| Formula | Symmetry | Case | Theory | Remark | Result | experiment |
|---|---|---|---|---|---|---|
| SnSe2O6 | P21/c, No. 14 | (100) plane strained biaxially by +2.4% | HSE | without LO-TO splitting | top zone-centre optical mode 916 cm⁻¹ | - |
| CsRb2InBr2Cl2 | P2/m, No. 10 | - | SCAN+rVV10 | - | formation energy per atom -1.84 eV per atom | - |
| tellurium trioxide (TeO3) | R-3c, No. 167 | 2 GPa | sX-LDA | - | calculated smallest valence-to-conduction band gap at the same k-point 2.911 eV | - |
| Hf2ZrAlC4 | Pmmm | - | HSE | - | calculated band gap 0.00 eV | - |
| Ag2CdSnSeS3 | Pm, No. 6 | - | HISS | doubtful: this method may have relaxed the cell to another structure than the given one | Ag2CdSnS4–Ag2CdSnSe4 mixing energy (Pm endmembers as reference) 10.94 meV per atom | - |
| Sr2TeF2 | I4/mmm, No. 139 | - | PET-MAD-S 1.6 (machine-learned potential) | - | formation energy per atom -3.40 eV per atom | - |
| Ta2Nb2Co | I4/mmm, No. 139 | - | HSE | - | density of states within about 0.4 eV of the Fermi energy 0.635 states/eV per atom | - |
| Ra2SO | Imm2 | - | HISS | - | effective mass of electrons 0.29 mₑ | - |
| Ti4GePN2 | P-6m2, No. 187 | fixed V4GePN2 cell | GGA-PBEsol | - | e-ph resistivity at 300 K (I ∥ ab) 12.84 uOhm cm; 300 K lattice-scattering resistivity along c 29.55 uOhm cm; λ 0.271; electron mean free path at 300 K 9.932 nm | - |
| Y4AsBiSb2 | Cmmm, No. 65 | - | LAK | doubtful: it includes the strain energy of another functional's geometry | formation energy per atom -1.21 eV per atom | - |
| SrAg2In | F-43m, No. 216 | - | vdW-DF3-opt2 | doubtful | average electron speed at the Fermi level 5.998 10⁵ m/s | - |
| TlK4CuO2S | P4/mmm | - | r²SCAN | - | formation energy per atom -1.05 eV per atom | - |
| Sr2ZnTe2F2 | P-4m2, No. 115 | (100) plane strained biaxially by +2.4% | DD-RSH-CAM | - | calculated smallest valence-to-conduction band gap at the same k-point 2.904 eV | - |
| Be3MgSeTe3 | R3m, No. 160 | - | GFN1-xTB (tight binding) | - | Hill shear modulus 44.03 GPa; Hill-averaged Young's modulus 111.9 GPa; single-crystal elastic constant C11 143.3 GPa; single-crystal elastic constant C12 44.16 GPa; single-crystal elastic constant C13 44.84 GPa; single-crystal elastic constant C33 184.2 GPa | - |
| NbIr2 | I4/mmm, No. 139 | - | MACE-MPA-0 (machine-learned potential) | - | cell volume per atom 16.2 A^3/atom | - |
| MgCdSe2 | R3m, No. 160 | uniaxial strain ∥ [0001]: -1.2% | GGA-PBEsol | - | strain-induced change in total energy 0.705 meV per atom; uniaxial stress (tension positive) -0.661 GPa | - |
| Cu5AuGa2 | I4/mmm, No. 139 | - | r²SCAN | - | cell volume per atom 13.1 A^3/atom | - |
| MgAg4Zn2Ga | P4/mmm, No. 123 | - | HSE | doubtful: it relaxed to a cell whose proportions differ from the given one's by over 8% | lowest zone-centre optic mode frequency (negative when imaginary) 32.83 cm⁻¹ | - |
| LiHfIrGe | F-43m, No. 216 | - | GGA-PBEsol | - | bulk modulus K 168 GPa | - |
| NbRu2Ga | Fm-3m, No. 225 | fixed VRu2Ga cell | r²SCAN | - | lowest zone-centre optic mode frequency (negative when imaginary) 234.7 cm⁻¹ | - |
| TiCo4Al3 | I4/mmm, No. 139 | - | r²SCAN | - | density of states within about 0.2 eV of the Fermi energy 0.482 states/eV per atom; spin polarisation near the Fermi level 66.17 %; maximum site-projected spin moment 0.536 Bohr magnetons | - |
| CdAlSiN3 | P21 | +3% biaxial strain in the (100) plane | SevenNet-0 (machine-learned potential) | - | lowest zone-centre optic mode frequency (negative when imaginary) 100.1 cm⁻¹ | - |
| Hf2Ge | I4/mcm | +4.5% uniaxial strain along [100] | optB88-vdW | - | calculated band gap 0.00 eV | unstrained Hf2Ge (I4/mcm): band gap 0 eV (metallic, no gap) |
| V4C2As3P | Pm, No. 6 | - | PBEsol+DMFT | - | max. long-lived d moment (PM state) 0.157 Bohr magnetons; largest instantaneous d-shell moment m_inst 1.790 Bohr magnetons; m*/m_band 1.159 | - |